Calculated properties

Task: estimate the MACE-MPA-0+D3(BJ) (machine-learned potential) result for tetragonal BiOCl (P4/nmm) (remark: without LO-TO splitting).
Answer: highest zone-center phonon 474 cm⁻¹

Q: What does PET-OMAD-S (machine-learned potential) give for rock-salt InN (at the lattice parameters of HfN) (remark: without LO-TO splitting)?
A: The highest zone-center phonon is 388 cm⁻¹.
When InN (F-43m) is measured, the highest zone-centre phonon is 457 cm⁻¹ (film, Raman scattering).

Q: What does MACE-MPA-0 (machine-learned potential) give for Li₂Mg₂O₅Pb₂ (P3̄m1) (remark: without LO-TO splitting)?
A: The highest zone-center phonon is 538 cm⁻¹.

Task: estimate the PET-OMat-S (machine-learned potential) result for wurtzite AlN (P63mc) (+1.6% biaxial strain in the (11-20) plane) (remark: without LO-TO splitting).
Answer: highest zone-center phonon 689 cm⁻¹
Experimentally, AlN (F-43m) has a highest zone-centre phonon of 646 cm⁻¹ (film, infrared spectroscopic ellipsometry).

Q: What does PET-OMat-S (machine-learned potential) give for rock-salt AsSc (-2% isotropic strain within the (001) plane) (remark: without LO-TO splitting)?
A: The highest zone-center phonon is 249 cm⁻¹.

Q: What does DFT (PBEsol) give for Al₂LuO₆Y (P3̄m1) (-3.6% isotropic strain within the (0001) plane) (remark: without LO-TO splitting)?
A: The highest zone-center phonon is 801 cm⁻¹.

Q: What does PET-OMAD-S (machine-learned potential) give for Cu₃Se₂ (P4mm) (remark: without LO-TO splitting)?
A: The highest zone-center phonon is 232 cm⁻¹.

Q: What does DFT (PBEsol) give for AsBInP (Pmm2) (remark: without LO-TO splitting)?
A: The highest zone-center phonon is 590 cm⁻¹.

Task: estimate the PBEsol+U result for MgZnSe2 (P3m1) (+1% uniaxial strain along [1-100]) (remark: without LO-TO splitting).
Answer: highest zone-center phonon 291 cm⁻¹

Q: What does PET-MAD-S 1.6 (machine-learned potential) give for CdZnSe2 (P3m1) (remark: without LO-TO splitting)?
A: The highest zone-center phonon is 208 cm⁻¹.

Q: What does PET-OMat-S (machine-learned potential) give for YInN2 (Pm) (remark: without LO-TO splitting)?
A: The highest zone-center phonon is 545 cm⁻¹.

Task: estimate the DFT (PBE) result for GeO₄Si (P6₃) (at the lattice parameters of SnSiO₄) (remark: without LO-TO splitting).
Answer: highest zone-center phonon 1049 cm⁻¹

Q: What does DFT (PBEsol) give for Al₂GaInSb₄ (P3m1) (-2% isotropic strain within the (0001) plane) (remark: without LO-TO splitting)?
A: The highest zone-center phonon is 323 cm⁻¹.

Q: What does PET-OMat-S (machine-learned potential) give for C₃PbSi₃Sn (Cm) (remark: without LO-TO splitting)?
A: The highest zone-center phonon is 863 cm⁻¹.

Q: What does PET-OMat-S (machine-learned potential) give for Ag₂BaS₄Sn (C2/m) (remark: without LO-TO splitting)?
A: The highest zone-center phonon is 248 cm⁻¹.

Task: estimate the PET-OMat-S (machine-learned potential) result for cubic PbZrO3 (Pm-3m) (at 4 GPa) (remark: without LO-TO splitting).
Answer: highest zone-center phonon 551 cm⁻¹